W$_{2}$CoNiAl$_{4}$ (P4/mmm) by HSE -> computed energy band gap 0.00 eV
SrGe$_{2}$I$_{6}$ (C2/m) by GW (G0W0 from r2SCAN) -> computed energy band gap 3.39 eV
AcFeO$_{6}$Br (P312), at the lattice parameters of AcFeO$_{6}$I by r²SCAN -> computed energy band gap 0.00 eV
W$_{2}$MoCo$_{3}$ (Pmm2) by GGA-PBEsol -> computed energy band gap 0.00 eV
A15 V$_{3}$Pt (Pm$\bar{3}$n), under an applied pressure of 1.5 GPa by revTPSS -> computed energy band gap 0.00 eV; vs expt.: V3Pt (A15, Pm-3n) at ambient pressure: band gap 0 eV (a metal, no gap)
C$_{2}$H$_{6}$N$_{10}$O$_{2}$ (P$\bar{1}$) by optB86b-vdW -> computed energy band gap 3.44 eV
Sc$_{2}$CuInO$_{5}$ (P3m1), under an applied pressure of 6 GPa by HSE -> computed energy band gap 0.25 eV
BaNiPb$_{2}$ (Cmcm), +1% strain along the [100] axis, no transverse cell relaxation by HSE03 -> computed energy band gap 0.00 eV
Mg4ZnS5 (R3m) by HSE -> computed energy band gap 3.90 eV
Ga$_{2}$Se$_{2}$Te (I4$_{1}$md), (001)-plane biaxial strain: +1.5%, cell clamped out of plane by r2SCANh -> computed energy band gap 2.67 eV
Ti$_{3}$MoCo$_{2}$Si$_{2}$Ge (Ima2) by HSE12 -> computed energy band gap 0.00 eV
antiperovskite La$_{3}$InN, (001)-plane biaxial strain: +4.5%, cell clamped out of plane by r²SCAN -> computed energy band gap 0.00 eV
BaAgAlF$_{6}$ (P312), under an applied pressure of 1.5 GPa by evGW0@r2SCAN -> computed energy band gap 7.16 eV
PbMg$_{2}$SeTe$_{2}$ (Cm), at the lattice parameters of PbCd$_{2}$SeTe$_{2}$ by HSE -> computed energy band gap 2.16 eV
TiMo3S6Te2 (P3m1) by LAK -> computed energy band gap 0.00 eV
MgPb3Sn2S6 (P3m1), -1% biaxial strain in the (0001) plane by PBE0 (remark: doubtful: the step to a band edge, which was taken from another method's bands, may not hold here) -> computed energy band gap 0.68 eV
CaLaAgS2Se (Cmcm), on the lattice of PbLaAgS2Se by GW (G0W0 from r2SCAN) -> computed energy band gap 2.92 eV
TiPtS$_{2}$Se$_{2}$ (P$\bar{3}$m1), -0.75% biaxial strain parallel to (11$\bar{2}$0) by B3LYP -> computed energy band gap 0.63 eV
TiGe$_{2}$O$_{6}$ (P$\bar{3}$1m), at the lattice parameters of ZrGe$_{2}$O$_{6}$ by TASK -> computed energy band gap 2.70 eV
A15 Nb$_{3}$In, uniaxially strained by +0.75% along [110] by r²SCAN -> computed energy band gap 0.00 eV; vs expt.: unstrained Nb3In (Pm-3n): band gap 0 eV (a metal, no gap)
CaZrNb$_{2}$O$_{8}$ (I$\bar{4}$m2), shear strain of +1.5% between the [110] and [001] directions by HSE -> computed energy band gap 4.82 eV
Hf$_{6}$P$_{3}$Se$_{4}$S$_{2}$ (C2/m) by r2SCAN+D3(BJ) -> computed energy band gap 0.00 eV
BaPd5 (F-43m) by HSE -> computed energy band gap 0.00 eV
Bi$_{4}$SeS$_{2}$ (R$\bar{3}$m) by r2SCAN+rVV10 -> computed energy band gap 0.00 eV